Simulation summary

Mn$_{2}$GeO$_{6}$ (space group P-31m, #162) was studied in DFT-r2SCAN, where its bulk modulus equals 257 GPa.
Zn$_{2}$Ag$_{2}$Sc$_{3}$ (space group C2/m, #12) was studied in DFT-r2SCAN, where its formation energy equals -0.26 eV/atom.
Within r2SCAN+rVV10, Pt$_{2}$Rh (space group Immm, #71) is found to have a bulk modulus of 256 GPa.
Within DFT-HSE06, CaSiP$_{2}$ (space group P4$_{1}$2$_{1}$2, #92) is found to have a theoretical band gap of 1.72 eV.
a (331)-oriented AlPt$_{2}$Mg surface (space group Fm-3m, #225) was studied in DFT-r2SCAN, where its surface energy equals 1.29 J/m2.
a (100)-oriented Zr$_{2}$CO surface (space group Fd-3m, #227) was studied in DFT-r2SCAN (remark: on (100), N next to Zr, H to C and Zr), where its barrier to splitting adsorbed NH3 in r2SCAN equals 0.81 eV and its transition-state energy for splitting NH3 in r2SCAN equals -0.2 eV.
SnAl$_{2}$S$_{4}$ (space group I4, #79) was studied in r2SCAN+rVV10, where its shear modulus equals 25 GPa and its Young's modulus equals 59 GPa.
Hf$_{6}$Sc$_{3}$Hg$_{4}$N$_{8}$ (space group P-3m1, #164) was studied in DFT-r2SCAN, where its volume equals 14.3 Å³/atom.
Within DFT-r2SCAN, the (103) surface of FePd (space group P4/nmm) is found to have a work function of 4.48 eV.
In$_{3}$Bi$_{2}$O$_{8}$ (space group C2/m, #12) was studied in DFT-r2SCAN, where its volume equals 14.6 Å³/atom.
Al$_{2}$Cd$_{2}$O$_{5}$ (space group Ima2, #46) was studied in DFT-HSE06, where its theoretical band gap equals 2.53 eV.
LiCaLaWO6 (space group P21) was studied in a hybrid's calculation of manganese's light (HSE06 ΔSCF on r2SCAN+U's structure, scaled to measurement), where its energy of Mn²⁺'s emission equals 1.87 eV.
Within DFT-r2SCAN, V$_{4}$Cu$_{3}$YO$_{12}$ (space group Im-3, #204) is found to have a shear modulus of 115 GPa and a Young's modulus of 296 GPa.
Within DFT-r2SCAN, Ta$_{2}$HfN$_{2}$ (space group R-3m, #166) is found to have a formation energy of -1.29 eV/atom.
Within DFT-r2SCAN, a (001)-oriented PtZn$_{4}$O$_{6}$ surface (space group Immm, #71) is found to have a surface energy of 0.95 J/m2.
K$_{8}$Cs$_{3}$SbTe$_{4}$ (space group I4/m, #87) was studied in r2SCAN+rVV10, where its density equals 3.05 g/cm³, its energy above competing phases equals 23 meV/atom and its cohesive energy equals 2.46 eV/atom.
Within DFT-HSE06, Cu7HfTa7TcN16 (space group C2/m) is found to have a theoretical band gap of 1.24 eV.
Within DFT-r2SCAN, Al$_{3}$NiCo$_{4}$Fe$_{2}$ (space group R-3m, #166) is found to have an energy above competing phases of 2 meV/atom and a states at Fermi level of 0.17 per eV per atom.
Within DFT-r2SCAN, CdZnGe2O6 (space group C2/c) is found to have a net magnetic moment of 0.00 μB/atom.
a (010)-oriented Ni$_{11}$Mg$_{6}$CuO$_{18}$ surface (space group P-1, #2) was studied in r2SCAN+U, where its surface energy equals 1.36 J/m2.
InCs$_{3}$S$_{3}$ (space group C2/m, #12) was studied in r2SCAN+rVV10, where its shear modulus equals 5 GPa and its Young's modulus equals 13 GPa.
Ta$_{7}$TeS$_{13}$ (space group R3, #146) was studied in r2SCAN+rVV10, where its exfoliation energy equals 20.6 meV/Å².
A neutral vacancy on the titanium sublattice in Mo$_{3}$TiZn$_{4}$O$_{12}$ (space group Cm, #8) (titanium-rich environment) was studied in DFT-r2SCAN, where its formation energy equals 12.83 eV.
Within DFT-r2SCAN, a (010)-oriented Ru$_{2}$YB$_{2}$ surface (space group Fddd, #70) is found to have a work function of 4.10 eV.